{"formula": "monoclinic Ge1 S1 Se1", "sg": "Cc", "case": "-2% [001] uniaxial strain", "xc": "DFT (PBE)", "volume [Å³/atom]": 27.2}
{"formula": "body-centered tetragonal tin", "sg": "I4/mmm", "case": "-1.2% isotropic strain within the (110) plane", "xc": "r2SCAN meta-GGA", "calculated band gap [eV]": 0.00, "measured": "unstrained Sn (α, Fd-3m): band gap = 0.0 eV (300 K)"}
{"formula": "tetragonal Ge1 Si2 Sn1", "sg": "P-4m2", "case": "-1% [001] uniaxial strain", "xc": "GFN1-xTB (tight binding)", "energy relative to the unstrained cell [meV/atom]": 0.398, "uniaxial stress, positive in tension [GPa]": -0.540}
{"formula": "Hf4 S5 Se3", "case": "2D sheet", "xc": "DFT (PBEsol)", "lattice constant a [Å]": 7.276, "lattice constant b [Å]": 12.60, "mean distance to the nearest neighbour [Å]": 2.560, "height between the outermost atoms [Å]": 3.247, "shortest distance from Se to its first shell of neighbours [Å]": 2.651, "longest distance from Se to its first shell of neighbours [Å]": 2.665}
{"formula": "Janus SnSSe", "sg": "P3m1", "xc": "PBE+D3(BJ)", "lowest optical phonon at the zone centre (negative if imaginary) [cm⁻¹]": 143.7}
{"formula": "triclinic As1 Bi1 F12 Li2", "sg": "P-1", "case": "+1% [001] uniaxial strain", "xc": "vdW-DF", "electron effective mass [m_e]": 2.08}
{"formula": "LiAg2", "sg": "Fd-3m", "case": "-1% biaxial strain in the (001) plane", "xc": "DFT (PBE)", "calculated band gap [eV]": 0.00}
{"formula": "hexagonal intermetallic Mg3Au", "sg": "P63/mmc", "case": "+1.6% isotropic strain within the (0001) plane", "xc": "SevenNet-l3i5 (machine-learned potential)", "energy relative to the unstrained cell [meV/atom]": 3.528, "mean in-plane stress, positive in tension [GPa]": 1.667}
{"formula": "tetragonal lead titanate", "xc": "PBE+U", "calculated smallest direct gap [eV]": 2.526}
{"formula": "rhombohedral lanthanum lead zirconium oxide La2PbZrO6", "sg": "R32", "xc": "MACE-MPA-0 (machine-learned potential)", "remark": "without LO-TO splitting", "highest zone-center phonon [cm-1]": 681}
{"formula": "rhombohedral indium iron oxide InFeO3", "sg": "R-3c", "xc": "DFT (PBE)", "magnetic moment [μB/atom]": 0.47}
{"formula": "spinel nickel cobaltite", "sg": "Fd-3m", "xc": "MS2", "density of states within about 0.4 eV of the Fermi level [states/eV per atom]": 0.429, "spin polarisation near the Fermi level [%]": -99.98, "largest spin moment on one atom [μB]": 1.621}
{"formula": "trigonal molybdenum zirconium titanium nitride MoZrTiN3", "sg": "P3m1", "xc": "SevenNet-0 (machine-learned potential)", "formation energy [eV/atom]": -1.20}
{"formula": "orthorhombic Sb2 Se1", "sg": "Cmce", "case": "under 6 GPa pressure", "xc": "PET-OMat-S (machine-learned potential)", "volume [Å³/atom]": 24.9}
{"formula": "LuAl3O6", "sg": "R3", "xc": "DFT (PBE)", "lattice constant a [Å]": 5.052, "lattice constant c [Å]": 13.42, "density [g/cm³]": 5.910, "mean distance to the nearest neighbour [Å]": 1.921, "shortest distance from Lu to its first shell of neighbours [Å]": 2.133, "longest distance from Lu to its first shell of neighbours [Å]": 2.364}
{"formula": "rhombohedral intermetallic CoCuAl2", "sg": "R3m", "xc": "EAM (force field)", "remark": "doubtful: it relaxed to a cell whose proportions differ from the given one's by over 8%; without LO-TO splitting", "highest zone-center phonon [cm-1]": 306}
{"formula": "rhombohedral Cd1 Mg4 S4 Te1", "sg": "R3m", "case": "+2% (0001) biaxial strain, out-of-plane dimension fixed", "xc": "DFT (PBE)", "calculated smallest direct gap [eV]": 0.706}
{"formula": "orthorhombic zirconium titanium silicide ZrTiSi2", "sg": "Cmmm", "xc": "DFT-LDA", "remark": "doubtful", "mean Fermi velocity [10⁵ m/s]": 3.920}
{"formula": "rhombohedral Cu1 Ge4 Se3 Te2", "sg": "R3m", "xc": "DFT (PBEsol)", "volume [Å³/atom]": 21.7}
{"formula": "indium phosphide", "case": "-0.75% [110] uniaxial strain", "xc": "PET-OMat-S (machine-learned potential)", "energy relative to the unstrained cell [meV/atom]": 0.392, "uniaxial stress, positive in tension [GPa]": -0.628}
{"formula": "monoclinic Cd5 S1 Se5 Zn1", "sg": "Cm", "case": "-1.2% [010] uniaxial strain", "xc": "r2SCAN meta-GGA", "hole mass (harmonic mean over directions) [m_e]": 0.265, "energy relative to the unstrained cell [meV/atom]": 0.677, "uniaxial stress, positive in tension [GPa]": -0.594}
{"formula": "trigonal lanthanum cadmium germanide LaCd2Ge2", "sg": "P-3m1", "xc": "PET-OMat-S (machine-learned potential)", "shear modulus (Hill average) [GPa]": 18.09, "Young's modulus (Hill average) [GPa]": 48.96, "elastic constant C11 [GPa]": 96.64, "elastic constant C12 [GPa]": 39.61, "elastic constant C13 [GPa]": 37.65, "elastic constant C33 [GPa]": 79.06}
{"formula": "trigonal gallium aluminum nitride Ga2AlN3", "sg": "P3m1", "case": "P3m1 configuration, 17% heteroatomic pairs", "xc": "DFT-LDA", "calculated band gap [eV]": 2.29, "measured": "Ga2AlN3 (alloy, P63mc): band gap = 4.09 eV (film, photoluminescence peak)"}
{"formula": "LiTaO3", "sg": "P4/mbm", "xc": "r2SCAN meta-GGA", "electron effective mass [m_e]": 0.46}
{"formula": "trigonal Cl1 N1 Zn2", "sg": "P3m1", "case": "-1% isotropic strain within the (0001) plane", "xc": "PET-MAD-S 1.6+D3(BJ) (machine-learned potential)", "volume [Å³/atom]": 15.9}
{"formula": "tetragonal potassium iron zinc oxide K2Fe4Zn2O7", "sg": "P42/mnm", "xc": "PBE+U", "magnetic moment [μB/atom]": 0.00}
{"formula": "Ge3Sn3N8", "sg": "R-3m", "xc": "SevenNet-l3i5 (machine-learned potential)", "shear modulus (Hill average) [GPa]": 102.8, "Young's modulus (Hill average) [GPa]": 259.1, "elastic constant C11 [GPa]": 317.4, "elastic constant C12 [GPa]": 107.9, "elastic constant C13 [GPa]": 104.9, "elastic constant C33 [GPa]": 356.1}
{"formula": "monoclinic indium metaphosphate", "sg": "Cc", "case": "+1.6% (001) biaxial strain, out-of-plane dimension fixed", "xc": "PBE0@PBE", "calculated smallest direct gap [eV]": 6.887}
{"formula": "orthorhombic calcium aluminum hafnium oxide CaAl2HfO6", "sg": "Pmma", "case": "Pmma configuration, 67% heteroatomic pairs", "xc": "revTPSS", "remark": "doubtful: it includes the strain energy of another functional's geometry", "formation energy [eV/atom]": -3.17}
{"formula": "rhombohedral intermetallic Ni3Cu3Al2", "sg": "R-3m", "xc": "PET-OMat-S (machine-learned potential)", "remark": "without LO-TO splitting", "highest zone-center phonon [cm-1]": 314}
{"formula": "rhombohedral intermetallic Sr2Hg4TlIn", "sg": "R-3m", "xc": "PBE+D3", "volume [Å³/atom]": 27.6}
{"formula": "monoclinic molybdenum manganese oxide MoMn3O8", "sg": "P2/m", "case": "-2% isotropic strain within the (001) plane", "xc": "DFT (PBE)", "largest spin moment on one atom [μB]": 2.224, "energy relative to the unstrained cell [meV/atom]": 7.490, "mean in-plane stress, positive in tension [GPa]": -5.696}